Computed values

With M06-SX, we obtain for Ca$_{2}$SnO$_{4}$ (I4/mmm) a calculated smallest direct gap of 5.462 eV. As measured, Ca2SnO4 (Pbam) has a band gap of 5.05 eV.

Calculations on CdZn3Se3Te (Cm) (-1.5% uniaxial strain along [001]) with MN12-SX yield a calculated smallest direct gap of 1.296 eV.

With HISS, we obtain for HfSTe (R$\bar{3}$m) a calculated smallest direct gap of 1.424 eV.

Calculations on PNO$_{2}$Br$_{6}$ (C2/m) with HSE06+D3(BJ) yield a calculated smallest direct gap of 1.574 eV.

Calculations on Na3AsS4 (I-43m) with DFT-HSE06 yield a calculated smallest direct gap of 2.845 eV.

Calculations on RbLiWO$_{4}$ (I$\bar{4}$) with B3PW91 yield a calculated smallest direct gap of 6.852 eV.

With DFT-HSE06, we obtain for ordered SrS$_{0.25}$Se$_{0.75}$ (R$\bar{3}$m) a calculated smallest direct gap of 3.725 eV.

With DFT-PBEsol, we obtain for hexagonal delafossite ScCuO$_{2}$ (at a pressure of 5 GPa) a calculated smallest direct gap of 2.319 eV. When ScCuO2 (3-layer polytype, R-3m) at ambient pressure is measured, the optical gap is 3.88 eV (powder, UV-vis absorption spectra).